First-principles data

At the GGA-PBEsol level, V3Pb (Pm-3n) (on the lattice of V3Pt) shows a lowest Γ-point phonon frequency excluding acoustic modes (imaginary reported as negative) of 89.69 1/cm.
According to HSE, rock-salt ZrC (Fm-3m) (+3% biaxial strain in the (110) plane, other dimensions held) has a DOS near E$_F$ (about ±0.2 eV) of 0.106 states/eV per atom, a ΔE vs. the undeformed cell of 40.45 meV per atom and a ⟨σ$_∥$⟩ (tension positive) of 15.67 GPa.
According to HSE, ordered Cd$_{0.2}$Hg$_{0.2}$Zn$_{0.6}$Te (No. 160) has a calculated E$_g$ of 1.2 eV.
According to SCAN, F$_6$FrPt (No. 166) (-1% biaxial strain in the (0001) plane) has a DOS near E$_F$ (about ±0.2 eV) of 1.593 states/eV per atom.
According to GGA-PBEsol, NbO$_4$Sb (No. 36) (+1.6% biaxial strain in the (001) plane) (remark: without LO-TO splitting) has a highest-frequency Γ mode without LO–TO splitting of 860 1/cm.
At the vdW-DF3-opt2 level, WC-type niobium(III) nitride (No. 187) shows a calculated E$_g$ of 0.0 eV. Experiment gives NbN (Fm-3m) a band gap of 0 eV (a metal, no gap).
According to PET-OMAD-S (machine-learned potential), Ag2Al2STeSe2 (C2) (-1% biaxial strain in the (001) plane) has a ΔE vs. the undeformed cell of 1.135 meV per atom and a ⟨σ$_∥$⟩ (tension positive) of -0.729 GPa.
According to r²SCAN, AgAl$_2$AuO$_4$ (No. 187) (at 10 GPa) has a calculated minimum direct band gap of 2.096 eV.
According to HSE, AuPSr (No. 187) (remark: without LO-TO splitting) has a highest-frequency Γ mode without LO–TO splitting of 221 1/cm.
At the HSE level, BaSrCaWO6 (F-43m) shows a calculated minimum direct band gap of 4.341 eV.
According to r²SCAN, AlTi$_3$Zn$_2$ (No. 123) has a crystal density of 5.400 g/cm³, a mean nearest-neighbour (NN) spacing of 2.777 angstrom, a lattice constant a of 2.815 angstrom, a c-axis lattice parameter of 11.69 angstrom and a ⟨d⟩ from the Al site to its 12 NNs of 2.814 angstrom.
According to GW (G0W0 from r²SCAN), ordered Mg$_{0.5}$Zn$_{0.5}$InF$_3$ (No. 225) has a calculated E$_g$ of 4.9 eV.
According to GGA-PBEsol, ordered Ta$_{1.5}$Nb$_{0.5}$WAg (No. 25) has a bulk resistivity at room temperature of 33 μΩ-cm.
At the rMS-RPBEl level, As$_2$BeSr$_2$ (No. 36) (on the lattice of Sr2BeP2) shows a DOS near E$_F$ (about ±0.2 eV) of 0.078 states/eV per atom.
According to HSE06+D3, hafnium trisulphide (No. 11) (+2% uniaxial strain along [100]) has a cell volume per atom of 21 Å3/atom.
According to GGA-PBEsol, chalcopyrite magnesium silicon nitride has a single-crystal elastic constant C33 of 195.1 GPa, a single-crystal elastic constant C44 of 169.3 GPa, a ν (Hill average) of 0.273, an aggregate compressional wave velocity V$_P$ of 9.912 km/s, a transverse sound velocity v$_t$ of the polycrystalline aggregate of 5.541 km/s and a θ$_D$ from elastic constants of 835.7 K. In the lab, MgSiN2 (Pna21) shows a Poisson's ratio of 0.237 (ceramic), a longitudinal speed of sound of 10.33 km/s (polycrystal), a transverse speed of sound of 5.99 km/s (polycrystal) and a Debye temperature of 900 K (polycrystal, from elastic constants).